Computed values

Calculations on Ta6VCrMn8 [I4/mmm] with PBEsol yield a volume per atom of 13 Å³ per atom.
With HSE06+D3(BJ), we obtain for C6H10N2O4 [Ibam] (under 1.5 GPa pressure) a volume per atom of 8 Å³ per atom. In experiments on C6H10N2O4 (Ibam) at ambient pressure, the volume is 8.17 Å³/atom (293 K, diffraction).